First-principles data

monoclinic K3Mn5Al2Ge2O18 (No. 12) / r2SCAN+rVV10 / mean atomic volume 11.4 Å³ per atom
In2AlN2 (Pm) / DFT-r2SCAN / mean atomic volume 15.6 Å³ per atom
tetragonal LiCu2VO4 (No. 121) / r2SCAN+U+rVV10 / mean atomic volume 11.1 Å³ per atom
orthorhombic BaTi3Ga5 (No. 25) / DFT-r2SCAN / mean atomic volume 20.1 Å³ per atom
Lu2RuO5 (C2/m) / DFT-HSE06 / mean atomic volume 12.6 Å³ per atom
NaSb (P21/c) / r2SCAN+rVV10 / mean atomic volume 29.2 Å³ per atom; vs measured: volume = 29.80 Å³/atom (diffraction)
tetragonal Li3BaHoO4 (No. 111) / DFT-r2SCAN / mean atomic volume 15.1 Å³ per atom
orthorhombic ZnF2 (No. 60) / r2SCAN+rVV10 / mean atomic volume 11.2 Å³ per atom; vs measured: ZnF2 (P42/mnm): volume = 11.55 Å³/atom (diffraction)
orthorhombic Cu2GaO4 (No. 74) / r2SCAN+U / mean atomic volume 10.1 Å³ per atom
orthorhombic Zn2ZrO4 (No. 58) / DFT-r2SCAN / mean atomic volume 12.1 Å³ per atom
monoclinic Mg2P2O6·10H2O (No. 8) / r2SCAN+rVV10 / mean atomic volume 8.1 Å³ per atom
orthorhombic NaAg2Cu2Fe5Se10 (No. 16) / DFT-r2SCAN / mean atomic volume 25.7 Å³ per atom